Computed values

Q: What does MACE-MPA-0 (machine-learned potential) give for ZrTaSi4 in P2?
A: The formation enthalpy is -0.48 eV/atom.

Task: estimate the PBEsol result for AuGa2 in Fm-3m.
Answer: c$_{44}$ 26.45 GPa, direction-averaged ω$_p$ 7.628 eV, orientation-averaged ρλ product 10.27 10⁻¹⁶ Ω m², ν (Hill average) 0.399, longitudinal acoustic velocity (polycrystalline average) 3.365 km/s and shear sound speed (polycrystalline) 1.381 km/s

Task: estimate the PBEsol result for trigonal Mg$_2$N$_2$Zn in P$\bar{3}$m1, No. 164.
Answer: calculated energy gap 0.61 eV

Q: What does mBJ give for orthorhombic S$_6$SeZn$_7$ in Imm2, No. 44 ((001)-plane biaxial strain: -1.5%) (remark: doubtful: the differences between the cells may be largely numerical noise or rounding)?
A: The calculated energy gap is 3.30 eV.

Task: estimate the optB88-vdW result for NbWS3Te in Pm (+1% biaxial strain in the (001) plane, other dimensions held).
Answer: calculated energy gap 0.00 eV

Q: What does PBEsol give for monoclinic HfN$_4$TiZr$_2$ in P2/m, No. 10 ((001)-plane biaxial strain: +2.4%)?
A: The atomic volume is 11.4 Å^3/atom.

Q: What does PBE+U give for Ba2SrCo3O6 in P6322?
A: The maximum spin magnetic moment on a single atom is 2.500 Bohr magnetons.

Task: estimate the r2SCAN result for tetragonal ordered MgSe$_{0.8}$Te$_{0.2}$ in I$\bar{4}$m2, No. 119.
Answer: crystallographic density D$_x$ 3.404 g/cc, mean nearest-neighbour distance 2.601 Å, cell parameter a 4.282 Å, c-axis length 30.06 Å and average nearest-neighbor distance at the 4-coordinate Mg site 2.618 Å

Q: What does PW91 give for GeBiSbTe4 in No. 119?
A: The frequency of the lowest Γ-point optical mode (negative values denote imaginary frequencies) is -101.4 cm⁻¹.

Task: estimate the SCAN result for TaGe in F-43m (remark: without LO-TO splitting).
Answer: top zone-centre optical mode 250 cm⁻¹

Task: estimate the PBE result for Pd2HgAg in C2/m (-1% biaxial strain in the (010) plane).
Answer: largest Ag–ligand distance in the first coordination shell 3.027 Å and strain perpendicular to the (010) plane 1.369 %

Task: estimate the r2SCAN result for cubic CaB$_6$ (calcium boride) in Pm$\bar{3}$m, No. 221.
Answer: crystallographic density D$_x$ 2.461 g/cc, mean nearest-neighbour distance 1.867 Å, cell parameter a 4.137 Å and average nearest-neighbor distance at the 24-coordinate Ca site 3.042 Å
When CaB6 (Pm-3m) is measured, the density is 2.49 g/cm³ (cubic) and a = 4.152 Å.

Task: estimate the PBE result for fluorite-type Ga$_2$Pt.
Answer: frequency of the lowest Γ-point optical mode (negative values denote imaginary frequencies) 155.5 cm⁻¹

Task: estimate the PBEsol result for monoclinic MoO$_5$Sn in Pm, No. 6.
Answer: atomic volume 13.5 Å^3/atom

Q: What does PET-MAD-S 1.6 (machine-learned potential) give for Hg5S4Te in I-4m2?
A: The formation enthalpy is -0.21 eV/atom.

Q: What does PBE+U give for rocksalt copper monochloride?
A: The calculated minimum direct band gap is 3.840 eV.
Experiment gives CuCl (F-43m) a band gap of 3.4 eV (direct).